DFT (PBEsol) predicts that MgGa2HfO6 (R3) (+2.4% uniaxial strain along [11-20]) has a static dielectric constant of 16.5.
In experiments on HgAg2I4 (I-4), the band gap is 2.45 eV (nanostructure, diffuse reflectance). HSE06 hybrid DFT gives HgAg2I4 (I-42m) a calculated band gap of 2.34 eV.
DFT (PBEsol) predicts that Sc3Zr2TiCo6 (Cmmm) (+2.4% biaxial strain in the (001) plane, other dimensions held) has a lowest optical phonon at the zone centre (negative if imaginary) of 93.15 cm⁻¹.
r2SCAN+D3(BJ) gives CuGa2AsSe2 (I-4m2) a volume of 21.8 Å³ per atom.
r2SCAN+D3(BJ) gives In2Sb2SeSTe4 (P2/m) a volume of 29.5 Å³ per atom.
DFT (PBEsol) predicts that LaCo2PtAl2 (Cccm) has a bulk modulus of 142 GPa.
DFT (PBEsol) predicts that CaAlIn5 (P4/mmm) has a volume of 24.9 Å³ per atom.
Experimentally, SmOBr (P4/nmm) has a = 3.952 Å (PbFCl type) and a density of 6.616 g/cm³. DFT (PBEsol) gives SmOBr (P4/nmm) a lattice constant a of 3.897 Å, a lattice constant c of 7.946 Å, a density of 6.778 g/cm³, a mean distance to the nearest neighbour of 2.571 Å and a mean distance from Sm to its 4 nearest neighbours of 2.273 Å.
In experiments on unstrained Ga2Se3 (phase not stated), the band gap is 2.0 eV. DFT-LDA predicts that Ga2Se3 (I41md) (-1.2% biaxial strain in the (001) plane) has a calculated band gap of 1.67 eV.
PET-OMAD-S (machine-learned potential) gives TiPt2Al (Fm-3m) (remark: without LO-TO splitting) a highest zone-center phonon frequency of 271 cm⁻¹.
DFT-LDA predicts that In2Ga4N4SbAs (C2) (remark: doubtful: it includes the strain energy of another functional's geometry) has an energy of mixing from InGa2N2As and InGa2N2Sb in the Imm2 structure of 41.61 meV/atom.
MACE-MPA-0 (machine-learned potential) gives Ir2CuAl (Fm-3m) a bulk modulus of 239 GPa.
PBEsol+D3(BJ) predicts that Cs2ZnCl4 (cesium tetrachlorozincate) (I4/mmm) has a calculated smallest direct gap of 3.709 eV.
PET-OMat-S (machine-learned potential) gives ScNbO4 (C2/c) (remark: without LO-TO splitting) a highest zone-center phonon frequency of 778 cm⁻¹.
PET-OMAD-S+D3(BJ) (machine-learned potential) gives ZnIn2SnN4 (I-4) a formation energy of -0.10 eV per atom.
HSEsol predicts that Heusler TiFe2Sn (Fm-3m) (remark: without LO-TO splitting) has a highest zone-center phonon frequency of 303 cm⁻¹.
PET-OMAD-S (machine-learned potential) gives Zr2In (I4/mmm) a lowest optical phonon at the zone centre (negative if imaginary) of 105.6 cm⁻¹.
DFT (PBEsol) predicts that Cr3Si-type Mo3Sn has an electron-phonon coupling constant λ of 0.444 and an electrons' mean free path at 300 K of 5.840 nm.
GW (G₀W₀@r2SCAN) gives Ba2AuO2F (R-3m) a calculated band gap of 3.58 eV.
rev-vdW-DF2 gives Cd5SeTe4 (R3m) (remark: doubtful: it includes the strain energy of another functional's geometry) a formation energy of -0.41 eV per atom.
SevenNet-0 (machine-learned potential) gives AgGa2SbTe2 (I-4m2) a formation energy of -0.25 eV per atom.
r2SCAN meta-GGA gives CdAl2SeTe3 (P1) (+1.5% uniaxial strain along [010]) a static dielectric constant of 9.4.
optPBE-vdW gives Sc2AlN3 (P2/m) a calculated smallest direct gap of 0.491 eV.
DFT (PBEsol) predicts that Hf2TiS2Se4 (P3m1) (-4.5% biaxial strain in the (0001) plane, other dimensions held) has a density of states within about 0.2 eV of the Fermi level of 0.201 states/eV per atom.
PET-OMat-S (machine-learned potential) predicts that In3BSbAs3 (Amm2) has an elastic Debye temperature of 253.8 K.
Measurements on GeAs2Te4 (R-3m) find a = 4.083, c = 40.38 Å (trigonal) and a density of 6.26 g/cm³ (trigonal, X-ray density). r2SCAN+rVV10 predicts that GeAs2Te4 (R-3m) has a lattice constant a of 4.083 Å, a lattice constant c of 40.42 Å, a density of 6.258 g/cm³ and a mean distance to the nearest neighbour of 2.869 Å.
DFT (PBEsol) predicts that SrMgSe2 (R-3m) (+1.5% biaxial strain in the (0001) plane, other dimensions held) has an energy relative to the unstrained cell of 4.046 meV/atom and a mean in-plane stress, positive in tension of 1.756 GPa.
rVV10 predicts that Hf2ZrS3Se3 (P3m1) has a formation energy of -1.49 eV per atom.
HSE06 hybrid DFT gives NaMnCl3 (sodium manganese trichloride) (R-3) (-3% biaxial strain in the (11-20) plane) a largest spin moment on one atom of 4.611 μB, an energy relative to the unstrained cell of 6.305 meV/atom and a mean in-plane stress, positive in tension of -1.463 GPa.
In experiments on CoSi (P213), the density is 6.582 g/cm³ (X-ray). r2SCAN meta-GGA gives CoSi (Immm) a lattice constant a of 2.870 Å, a lattice constant b of 4.858 Å, a lattice constant c of 6.587 Å, a density of 6.293 g/cm³, a mean distance to the nearest neighbour of 2.303 Å and a shortest distance from Si to its first shell of neighbours of 2.303 Å.
As measured, unstrained Se (trigonal, P3121) has a highest zone-centre phonon of 233 cm⁻¹ (vibrational spectroscopy). MACE-MPA-0+D3(BJ) (machine-learned potential) gives trigonal selenium (-0.75% uniaxial strain along [1-100]) (remark: without LO-TO splitting) a highest zone-center phonon frequency of 205 cm⁻¹.
HSE06 hybrid DFT predicts that La3Au3BiSbPH3 (R3) has a calculated band gap of 0.63 eV.